First-principles data

Task: estimate the DFT (r2SCAN) result for LiYSe₂ [P4/mmm].
Answer: volume per atom 23 Å³ per atom

Task: estimate the DFT (r2SCAN) result for cubic Sr₂NiIrO₆.
Answer: volume per atom 12 Å³ per atom

Task: estimate the DFT (r2SCAN) result for Lu₃GaN [Pm3̄m].
Answer: formation enthalpy -1.1 eV/atom

Q: What does DFT (r2SCAN) give for gold monocyanide [P6mm]?
A: The formation enthalpy is 0.4 eV/atom.

Experiment gives Re2O4Cl5 (P1) a volume of 22.82 Å³/atom (diffraction).
Task: estimate the r2SCAN+rVV10 result for Re₂O₄Cl₅ [P1].
Answer: volume per atom 22 Å³ per atom

Q: What does hybrid DFT (HSE06) give for Na2S [P-62m]?
A: The calculated smallest direct gap is 2.98 eV.

Task: estimate the DFT (r2SCAN) result for KRhSn3 [Pm-3m].
Answer: formation enthalpy 0.0 eV/atom

Experimentally, TiS2 (C2/m) has a volume of 39.12 Å³/atom (diffraction).
Task: estimate the DFT-PBE result for TiS2 [P21/m].
Answer: volume per atom 18 Å³ per atom

Q: What does r2SCAN+U give for NiRuCl₆ [R3̄]?
A: The volume per atom is 21 Å³ per atom.

Q: What does DFT (r2SCAN) give for ScInF6 [Imma]?
A: The formation enthalpy is -3.5 eV/atom.

Task: estimate the DFT (r2SCAN) result for HfPd [Pm3̄m].
Answer: net spin moment 0.0 μB/atom

Task: estimate the r2SCAN+rVV10 result for NaCu4Se4 [P4/mmm].
Answer: formation enthalpy -0.3 eV/atom

Task: estimate the DFT (r2SCAN) result for TaMnNi₂ [I4̄m2].
Answer: net spin moment 0.8 μB/atom

Q: What does DFT (r2SCAN) give for SrTl₃ [Pm3̄m]?
A: The formation enthalpy is -0.3 eV/atom.

Q: What does DFT (r2SCAN) give for Na(NH₃)NH₂ [Pmn2₁]?
A: The calculated energy gap is 2.8 eV.

Q: What does r2SCAN+rVV10 give for Pd₂HgSb₂ [P3m1] (without spin polarization)?
A: The formation enthalpy is -0.3 eV/atom.

Q: What does r2SCAN+rVV10 give for RbBa₄Sb₃O [I4/mcm]?
A: The net spin moment is 0.0 μB/atom.

Q: What does hybrid DFT (HSE06) give for RbZn₄AsP₂ [P4/mmm]?
A: The calculated energy gap is 1.0 eV.

Q: What does r2SCAN+rVV10 give for Tl₃SbS₄ [I4̄3m]?
A: The net spin moment is 0.0 μB/atom.

Task: estimate the r2SCAN+rVV10 result for MnCu₄P₂ [P4₂/mnm].
Answer: maximum on-site magnetic moment 4.11 μB, magnetic polarization J 0.00 T, spin polarization ratio at the Fermi energy (absolute value) 0.0 % and energy gain of the FM state over the most stable alternative spin configuration -19 meV per magnetic atom

Q: What does rev-vdW-DF2 give for PmO(NO3) [Pmmn]?
A: The volume per atom is 12 Å³ per atom.

Task: estimate the hybrid DFT (HSE06) result for LiFeP₂S₆ [C2].
Answer: calculated energy gap 2.0 eV

When NbN (phase not stated) is measured, the formation enthalpy is -56.2 kcal/mol (298 K).
Task: estimate the DFT-PBE result for niobium(III) nitride [P6₃/mcm].
Answer: formation enthalpy -0.9 eV/atom

Task: estimate the DFT (r2SCAN) result for Mg₃CdZnTe₅ [R3m].
Answer: volume per atom 33 Å³ per atom

Q: What does DFT-PBE give for GeTa₃Te₆ [Cmc2₁]?
A: The net spin moment is 0.0 μB/atom.

Q: What does r2SCAN+U+rVV10 give for WMoCl6 [F222]?
A: The maximum on-site magnetic moment is 2.13 μB, the magnetic polarization J is 0.00 T and the energy gain of the FM state over the most stable alternative spin configuration is -30 meV per magnetic atom.

Q: What does DFT (r2SCAN) give for NiPdH₂ [P4/mmm]?
A: The mass per unit volume is 9.20 g/cm³, the E_compound − E_competing phases is 98 meV atom⁻¹, the cohesive energy per atom is 3.32 eV/atom and the N(EF) is 0.33 per eV per atom.

Task: estimate the r2SCAN+rVV10 result for In2TeCl6 [Fm-3m].
Answer: net spin moment 0.0 μB/atom

Task: estimate the DFT (r2SCAN) result for KAl₂PS₆ [I4cm].
Answer: volume per atom 28 Å³ per atom

Task: estimate the DFT (r2SCAN) result for TiVSi [Pnma].
Answer: volume per atom 14 Å³ per atom

In the lab, Pb7S2Br10 (Th7S13 type, P63/m) shows an optical gap of 2.0 eV (approximate value, reflection spectra).
Q: What does hybrid DFT (HSE06) give for Pb₇S₂Br₁₀ [Pm]?
A: The calculated energy gap is 2.7 eV.

Q: What does DFT-PBE give for BaPdF₂ [Fm3̄m]?
A: The mass per unit volume is 6.82 g/cm³, the E_compound − E_competing phases is 828 meV atom⁻¹ and the cohesive energy per atom is 4.07 eV/atom.